Computed values

| crystal | space group | case | functional | remark | result | experiment |
|---|---|---|---|---|---|---|
| ordered MgSn₀.₂₅Ge₀.₂₅Si₀.₅O₃ | P1, No. 1 | (100)-plane biaxial strain: +2%, cell clamped out of plane | GGA-PBEsol | - | electron effective mass m* 0.46 m_0 | - |
| Li₂PtOsO₆ | R-3, No. 148 | (0001)-plane biaxial strain: -3%, cell clamped out of plane | revTPSS | - | density of states within about 0.2 eV of the Fermi energy 0.403 states/eV per atom | - |
| Sc₃Zn₂CdGa₃O₁₂ | Cm, No. 8 | -2% uniaxial strain parallel to [010] | PET-OMAD-S (machine-learned potential) | - | volume 11.5 Å^3/atom | - |
| Sn2PbSi | Pmm2 | - | GGA-PBE | - | longest Si–neighbour distance in the first coordination sphere 2.753 Å | - |
| IrAuCd₄Al₂ | R3m, No. 160 | - | LDA | - | density of states within about 0.2 eV of the Fermi energy 0.362 states/eV per atom | - |
| ordered Sn₀.₅Ge₀.₅Se₀.₅Te₀.₅ | Pmn2₁, No. 31 | +2% uniaxial strain parallel to [001] | rev-vdW-DF2 | - | longest Sn–neighbour distance in the first coordination sphere 2.838 Å; mean transverse strain ε_trans -0.643 % | - |
| Al₂SiO₅ | Cmcm, No. 63 | - | MACE-MPA-0 (machine-learned potential) | - | ΔE_f -3.00 eV per atom | Al2SiO5 (sillimanite, Pnma): formation enthalpy -2586.1 kJ/mol (298 K, assessed for consistency with phase equilibria) |
| Cu₄PdNiSn₂ | Pmm2, No. 25 | -3% equibiaxial strain in (001) | r²SCAN | - | volume 13.8 Å^3/atom | - |
| SnSi3 | P3m1 | - | GGA-PBE | - | a-axis lattice constant 4.055 Å; lattice constant c 6.729 Å; mass density 3.517 g/cm3; mean nearest-neighbour (NN) spacing 2.437 Å; shortest Si–neighbor distance in the first coordination shell 2.375 Å; longest Si–neighbour distance in the first coordination sphere 2.628 Å | - |
| AgCuIn | Cm, No. 8 | +2% equibiaxial strain in (001) | r²SCAN | - | calculated energy band gap 0.00 eV | - |
| Ta₂Si₄C₅Ge | P3m1, No. 156 | - | rev-vdW-DF2 | - | ΔE_f 0.00 eV per atom | - |
| ZrNb₂MoN₄ | P-3m1, No. 164 | -2% equibiaxial strain in (11-20) | GGA-PBEsol | doubtful | strain energy per atom 16.55 meV/atom | - |
| GdLuBr₆ | - | two-dimensional (2D) nanosheet | HSE | - | calculated energy band gap 5.44 eV | - |
| ordered Sn₀.₂₅Ge₀.₂₅Si₀.₅O₂ | P1, No. 1 | - | GLLB-SC | doubtful | hole eff. mass (directional harmonic avg.) 3.265 m_0 | - |
| ordered Pt₂Ge₁.₅Si₁.₅ | P-6m2, No. 187 | +3% [11-20] uniaxial strain, lateral dimensions fixed | PET-OMAD-S (machine-learned potential) | - | strain energy per atom 8.248 meV/atom; uniaxial stress (tension positive) 5.103 GPa | - |
| ordered Sn₀.₅Si₀.₅O₂ | P-3m1, No. 164 | - | GGA-PBEsol | doubtful | hole eff. mass (directional harmonic avg.) 2.430 m_0 | - |
| cubic germanium(II) telluride | Fm-3m, No. 225 | - | GGA-PBE | - | calculated minimum direct band gap 0.349 eV | - |
| VNbO4 | P-4m2 | at 6 GPa | revPBE | - | largest atomic spin magnetic moment 1.680 μ_B | - |
| B2 YRh | - | - | LDA | without LO-TO splitting | highest phonon wavenumber at q = 0 (without LO–TO splitting) 148 cm-1 | - |
| GdNiAl₄ | Cmcm, No. 63 | - | PBE+U | - | ΔE_f -0.54 eV per atom | - |
| BaCaTi2O6 | P4/mmm | -2% uniaxial strain along [001] | GGA-PBEsol | - | mean transverse strain ε_trans 0.495 % | - |
| CuO (copper monoxide) | - | two-dimensional (2D) nanosheet, in-plane uniaxial ε = +2.4%, ⊥ shortest lattice translation, other dimensions kept constant | revPBE | - | density of states within about 0.2 eV of the Fermi energy 0.445 states/eV per atom | - |
| HfTi₂NbSi₈ | Pm, No. 6 | - | r²SCAN | - | density of states within about 0.4 eV of the Fermi energy 0.340 states/eV per atom | - |
| ordered PbS₀.₇₅Se₀.₂₅ | C2/m, No. 12 | - | GGA-PBE | - | volume 27.8 Å^3/atom | - |
| α-Ti | P63/mmc | - | GGA-PBEsol | - | density of states within about 0.2 eV of the Fermi energy 1.056 states/eV per atom; unscreened plasma energy averaged over polarisation directions 3.939 eV; ħω_p,ab 3.895 eV; c-axis Drude plasma frequency 4.024 eV; direction-averaged resistivity scaling figure of merit (ρ_0λ) 11.38 10⁻¹⁶ Ω m²; basal-plane ρλ 12.46 10⁻¹⁶ Ω m² | plasma energy 2.52 eV (Drude fit by eye to infrared optical constants) |
| 2H-aluminium nitride | - | -2.4% uniaxial strain parallel to [11-20] | GGA-PBEsol | - | electron effective mass m* 0.30 m_0 | - |
| ScAlN2 | R-3m | - | GGA-PBE | - | calculated energy band gap 0.52 eV | - |
| zincblende zinc monoselenide | F-43m, No. 216 | -2.25% equibiaxial strain in (110) | GGA-PBEsol | without LO-TO splitting | highest phonon wavenumber at q = 0 (without LO–TO splitting) 221 cm-1 | unstrained ZnSe (zincblende, F-43m): highest zone-centre phonon 207 cm⁻¹ (Raman scattering) |
| HfMoN₂ | P3m1, No. 156 | - | WC | doubtful: it includes the strain energy of another functional's geometry | ΔE_f -1.23 eV per atom | - |
| LaScTiBiO₆ | Pm, No. 6 | external pressure of 6 GPa | r²SCAN | doubtful | density of states within about 0.2 eV of the Fermi energy 0.038 states/eV per atom | - |
| NbPCl | P-6m2, No. 187 | - | vdW-DF-C09 | - | density of states within about 0.4 eV of the Fermi energy 0.651 states/eV per atom | - |
| Sn₂AsF | Pmn2₁, No. 31 | external pressure of 0.5 GPa | rev-vdW-DF2 | - | longest As–neighbour distance in the first coordination sphere 2.783 Å; ΔV/V_0 -1.811 % | - |